{"compound": "LaAlO3", "space_group": "I4/mcm", "system": "-1% uniaxial strain along [001]", "method": "DFT-PBEsol", "calculated band gap [eV]": 3.6, "experiment": "unstrained LaAlO3 (R-3c): band gap 5.6 eV (single crystal, optical measurement)"}
{"compound": "Br5ClCs2Pb2", "space_group": "Fmm2, No. 42", "system": "-0.8% equibiaxial strain in (010)", "method": "PBE0@PBE", "calculated band gap [eV]": 3.0}